Within HSE06, SiSn (Cm, #8) (external pressure of 1.5 GPa) is found to have a volume per atom of 26.2 A^3/atom.

HfNbW2C4 (Cmmm, no. 65) was studied in PBEsol, where its volume per atom equals 10.8 A^3/atom.

Within r2SCAN, Ag2ZnPbTe4 (I-4) (remark: without LO-TO splitting) is found to have a maximum zone-center phonon frequency (no LO-TO splitting) of 169 cm⁻¹.

Ag$_{5}$H$_{4}$F (C2/m, #12) was studied in r2SCAN+D4, where its computed band gap equals 0.00 eV.

Within r2SCAN, Al2CTe (I-42d) is found to have a formation energy from the elements of -0.29 eV/atom.

BaAlSnH (P3m1, #156) was studied in PBEsol, where its formation energy from the elements equals -0.56 eV/atom.

Within LDA, Li$_{2}$MgGeTe$_{4}$ (I-4, #82) (biaxial ε$_{∥}$ = +2%, (001) plane) is found to have a computed minimum direct band gap of 1.227 eV.

In$_{4}$S$_{4}$TeSe (Imm2, #44) was studied in r2SCAN, where its mass density equals 4.154 g/cm^3, its mean nearest-neighbour distance equals 2.511 angstrom, its lattice constant a equals 7.428 angstrom, its b-axis length equals 7.601 angstrom, its c-axis lattice parameter equals 11.24 angstrom and its mean bond length at the Te site for 2-fold coordination equals 2.729 angstrom.

InGa$_{2}$AlAs$_{4}$ (R3m, #160) was studied in r2SCAN, where its lowest zone-centre optic mode frequency (negative when imaginary) equals 43.20 cm⁻¹.

LuAl$_{2}$Si$_{2}$ (P-3m1, #164) (biaxial ε$_{∥}$ = +0.8%, (0001) plane) was studied in PBEsol, where its computed band gap equals 0.00 eV.

Within WC, Cs$_{2}$AuI (P4/mmm, #123) is found to have a volume per atom of 40.9 A^3/atom.

Within r2SCAN, TaIrRhIn (I-4m2, #119) is found to have a volume per atom of 16.1 A^3/atom.

Ta$_{2}$Co (I4/mcm, #140) (biaxial ε$_{∥}$ = -3%, (001) plane) was studied in PET-OMAD-S (machine-learned potential), where its volume per atom equals 14.6 A^3/atom. Experimentally, unstrained Ta2Co (I4/mcm) has a volume of 15.49 Å³/atom (diffraction).

Within LDA, Cs$_{2}$NaInBr$_{5}$Cl (I4mm, #107) is found to have a volume per atom of 31.3 A^3/atom.

InAlO3 (P21/m) was studied in LDA, where its Voigt–Reuss–Hill shear modulus equals 65.72 GPa, its VRH-averaged elastic modulus E equals 172.1 GPa, its ν (Hill average) equals 0.309, its polycrystalline P-wave velocity equals 6.784 km s⁻¹ and its transverse wave speed c$_{T}$ in a polycrystalline solid equals 3.563 km s⁻¹.

Within HSE06, Mg$_{3}$Zn$_{4}$O$_{7}$ (R3m, #160) (biaxial ε$_{∥}$ = +1%, (0001) plane) is found to have a computed minimum direct band gap of 2.974 eV.

Ga4As3P (P-43m) was studied in PET-OMAD-S (machine-learned potential), where its energy relative to the composition-weighted average of GaP and GaAs in their F-43m forms equals 4.363 meV per atom.

Ni$_{5}$PdSn$_{2}$ (I4/mmm, #139) was studied in SOGGA11, where its volume per atom equals 14.4 A^3/atom.

Sr$_{2}$CdAsSb (Cmc2$_{1}$, #36) (under biaxial strain of +1.5% in the (010) plane, other dimensions fixed) was studied in HSE06, where its computed minimum direct band gap equals 0.904 eV, its strain energy equals 4.213 meV per atom and its mean in-plane normal stress in the tension-positive convention equals 1.377 GPa.

Within PBEsol, AgZn$_{2}$Al (Pmmn, #59) is found to have a volume per atom of 15.1 A^3/atom.

Within r2SCANh, SrH$_{2}$PbO$_{2}$BrCl (Cm, #8) (uniaxial strain ∥ [100]: +3%) is found to have a computed minimum direct band gap of 4.378 eV.

Within PET-OMat-S (machine-learned potential), HfIrCu (Cmcm, #63) (remark: without LO-TO splitting) is found to have a maximum zone-center phonon frequency (no LO-TO splitting) of 240 cm⁻¹.

Within rSCAN, Na$_{2}$MnSnBr$_{6}$ (R3, #146) (remark: doubtful: it includes the strain energy of another functional's geometry) is found to have a formation energy from the elements of -1.41 eV/atom.

Ca2PtRh3 (R-3m) was studied in r2SCAN+SOC, where its volume per atom equals 17.8 A^3/atom.

Cu2ZnZrSe4 (I-42m) was studied in r2SCAN, where its volume per atom equals 23.1 A^3/atom.

ZrTiNb2Si2 (P4mm) was studied in vdW-DF-cx (remark: doubtful: it includes the strain energy of another functional's geometry), where its formation energy from the elements equals -0.67 eV/atom.

Ge$_{5}$S$_{2}$SeTe$_{2}$ (C2/m, #12) was studied in MACE-MPA-0 (machine-learned potential), where its lowest zone-centre optic mode frequency (negative when imaginary) equals -86.63 cm⁻¹.

Na2MgZnB2N4 (C222) was studied in WC, where its formation energy from the elements equals -0.62 eV/atom.

Within PBEsol, Ta$_{6}$AlGe (Pm-3, #200) is found to have a formation energy from the elements of -0.16 eV/atom.

Within r2SCAN+D3(BJ), CaO3 (Aea2) (remark: doubtful: it includes the strain energy of another functional's geometry) is found to have a formation energy from the elements of -1.58 eV/atom.

Within HISS, MgZnHg$_{4}$Se$_{4}$Te$_{2}$ (Cm, #8) (external pressure of 4 GPa) is found to have a computed minimum direct band gap of 1.204 eV.

Within PBEsol, CoCuAl$_{2}$ (P4/mmm, #123) is found to have a volume per atom of 12.0 A^3/atom.